Calculated properties

- barium hafnium sulfide (space group R-3): MACE-MPA-0 (machine-learned potential) (remark: without LO-TO splitting) highest zone-center phonon frequency 338 cm-1
- yttrium manganese cobalt germanide (Y2Mn3CoGe4) (space group P-4m2): PET-OMat-S (machine-learned potential) (remark: without LO-TO splitting) highest zone-center phonon frequency 284 cm-1
- chlorine (space group Cmce): r2SCAN+D3(BJ) (remark: without LO-TO splitting) highest zone-center phonon frequency 504 cm-1; vs expt.: highest zone-centre phonon 540 cm⁻¹ (15 K, Raman spectroscopy)
- Al5InNAs5 (space group Pmm2): SevenNet-l3i5+D3(BJ) (machine-learned potential) (remark: without LO-TO splitting) highest zone-center phonon frequency 428 cm-1
- SnCa4SiO8 (space group Cmmm): PBEsol (remark: without LO-TO splitting) highest zone-center phonon frequency 870 cm-1
- silver tin arsenide (AgSnAs) (space group C2): PET-OMat-S (machine-learned potential) (remark: without LO-TO splitting) highest zone-center phonon frequency 225 cm-1
- C7H9N (space group C2/c): rVV10 (remark: without LO-TO splitting) highest zone-center phonon frequency 3065 cm-1
- MgGeAl2In2O8 (space group Cm): MACE-MPA-0 (machine-learned potential) (remark: without LO-TO splitting) highest zone-center phonon frequency 694 cm-1
- SrCo3B (space group Imma): PBEsol (remark: without LO-TO splitting) highest zone-center phonon frequency 641 cm-1
- Ba5Al6 intermetallic (space group P-6m2): HSE06 (remark: without LO-TO splitting) highest zone-center phonon frequency 311 cm-1
- C12H4N4S3 (space group Pna21), at 1.5 GPa: r2SCAN+D3(BJ) (remark: without LO-TO splitting) highest zone-center phonon frequency 3238 cm-1
- scandium cobalt aluminum germanide (Sc3CoAl3Ge2) (space group P-62m): PET-OMat-S (machine-learned potential) (remark: without LO-TO splitting) highest zone-center phonon frequency 373 cm-1
- Ga2AlAs3 (space group C222): PET-OMat-S (machine-learned potential) (remark: without LO-TO splitting) highest zone-center phonon frequency 350 cm-1
- Ba2SrAl2SnSe9 (space group P-3m1): MACE-MPA-0 (machine-learned potential) (remark: without LO-TO splitting) highest zone-center phonon frequency 262 cm-1
- Ga3B4N6As (space group R3m): PET-MAD-S 1.6 (machine-learned potential) (remark: without LO-TO splitting) highest zone-center phonon frequency 1218 cm-1
- CrMoMn2Rh12 intermetallic (space group I4/mmm): PET-OMat-S (machine-learned potential) (remark: without LO-TO splitting) highest zone-center phonon frequency 238 cm-1